First-principles data

With r2SCAN meta-GGA, we obtain for Sb substituting for Te (4-fold site) in Sc4GeTe4 (space group C2/m) (1 in 24) a cell length a of 13.71 Å, a b lattice parameter of 4.074 Å, a c lattice constant of 10.07 Å, a doped-site bond distance d_avg, averaged over the 4 nearest neighbours of 2.870 Å and a volume change per atom of -0.099 %.

With MACE-MPA-0 (machine-learned potential), we obtain for La2Co2O5 (space group C2/c) a compression modulus of 107 GPa.

Experiment gives bulk MoNi4 (I4/m) a band gap of 0 eV (metallic, no gap). Calculations on the (101) surface of MoNi4 (space group I4/m) (8.9 Å film) with HSE06 hybrid DFT yield a calculated band gap Eg of 0.00 eV.

With MS-B86bl, we obtain for a neutral cobalt-on-vanadium antisite in Ta2V3Co (space group R-3m) (24-atom simulation cell) a DOS near EF (about ±0.4 eV) of 1.109 states/eV per atom.

With DFT (PBEsol), we obtain for germanium-site gallium in Mn2Ge (space group P6_3/mmc) (substituted fraction x = 1/12) a cell length a of 4.113 Å, a c lattice constant of 4.982 Å, a doped-site bond distance d_avg, averaged over the 11 nearest neighbours of 2.577 Å and a volume change per atom of 0.251 %.

Calculations on a neutral Al-on-In antisite (site 2 of 4) in In7AlSb8 (space group Amm2) (32-atom cell, from the pure elements) with vdW-DF2 (remark: doubtful: it includes the strain energy of another functional's geometry) yield a formation enthalpy of -0.87 eV.

With PET-OMAD-S (machine-learned potential), we obtain for magnesium-site cadmium in half-Heusler MgNiSb (substituted fraction x = 1/8) a substitution energy E_sub of 0.82 eV.

Calculations on YZrCo2 (space group P4/mmm) with PET-OMat-S (machine-learned potential) yield a C44 of 36.55 GPa, an isotropic Poisson ratio (VRH) of 0.311, an aggregate compressional wave velocity VP of 4.843 km s⁻¹, a transverse sound velocity vt of the polycrystalline aggregate of 2.535 km s⁻¹ and a Debye temperature (elastic) of 324.9 K.

Calculations on a sheet of HfTiS4 (space group C2/m) (1 layer) with HSE06+D3 yield a valence band maximum below the vacuum level of 6.64 eV.

Calculations on a sheet of Ag2TcBr6 (space group R-3) (1-layer-thick film) with MS-B86bl (remark: doubtful: it includes the strain energy of another functional's geometry) yield a formation enthalpy of -0.22 eV/atom.

With MS1, we obtain for the Fr2PdH6 (110) surface (space group Fm-3m) (12.8 Å thin film) an electron affinity (EA) of 1.29 eV.

In the lab, WSe2 (P63/mmc) shows a band gap of 1.3 eV (2H, time-resolved ARPES). Calculations on 2H-tungsten diselenide with r2SCAN0 yield a calculated maximum gap around the Fermi energy of 2.178 eV and a calculated energy separation between the highest filled and lowest empty states of 2.178 eV.

Calculations on Sr2Pt2Sn (space group C2/c) with DFT (PBEsol) (remark: without LO-TO splitting) yield a top zone-centre optical mode of 175 cm-1.

Calculations on tungsten-site indium in hexagonal tungsten carbide (substituted fraction x = 1/18) with vdW-DF-cx (remark: doubtful: it includes the strain energy of another functional's geometry) yield a substitution energy E_sub of 5.79 eV.

With BEEF-vdW, we obtain for silicon-site manganese in CsCl-type ruthenium monosilicide (substituted fraction x = 1/16) a DOS near EF (about ±0.4 eV) of 0.203 states/eV per atom, a spin polarization around the Fermi energy of 23.67 %, a net spin magnetization integrated over the cell of 4.082 Bohr magnetons and a largest atomic spin magnetic moment of 3.471 Bohr magnetons.

Calculations on indium-site lead in ordered ZnIn1.5Al0.5O4 (space group R-3m) (substituted fraction x = 1/6) with r2SCAN meta-GGA (remark: doubtful) yield a net spin magnetization integrated over the cell of 0.125 Bohr magnetons and a largest atomic spin magnetic moment of 0.025 Bohr magnetons.

Experiment gives CdS0.8Te0.2 (alloy, wurtzite, P63mc) an optical gap of 2.0 eV (film, direct allowed transition, optical transmission). With HSE06 hybrid DFT, we obtain for the ordered CdS0.8Te0.2 (100) surface (space group I-4m2) (4.2 Å thin film) a calculated smallest direct gap of 2.285 eV.

Calculations on calcium-site titanium in Ca2MgCu4Si3 (space group C222) (substituted fraction x = 1/6) with r2SCAN meta-GGA yield a substitution energy E_sub of 1.08 eV.

Calculations on a neutral zinc-on-tellurium antisite in BeZn2Se2Te (space group P3m1) (vs. pure elements, 24 atoms/cell) with WC (remark: doubtful: it includes the strain energy of another functional's geometry) yield a formation enthalpy of 4.11 eV.

Calculations on Ag2Cu3Al8 (space group Cmmm) with MACE-MPA-0 (machine-learned potential) yield a softest optical mode frequency at q = 0 (negative if unstable) of 36.96 cm-1.

Calculations on the (110) surface of Fe2AlSi (space group P4/mmm) (15.7 Å film) with DFT (PBEsol) yield a total magnetic moment per atom of 0.25 μ_B/atom.

Calculations on S substituting for P (site 5 of 6) in Ga4P3As (space group Pm) (1 in 12) with DFT (PBEsol) yield a substitution energy E_sub of 0.44 eV.

With DFT-LDA, we obtain for gallium-site zirconium (2-fold site) in iron trigallide (FeGa3) (space group P4_2/mnm) (substituted fraction x = 1/24) a calculated energy separation between the highest filled and lowest empty states of 0.000 eV.

With r2SCAN+D3(BJ), we obtain for As2OSeS (space group C2/m) an average electron effective mass of 0.35 m₀.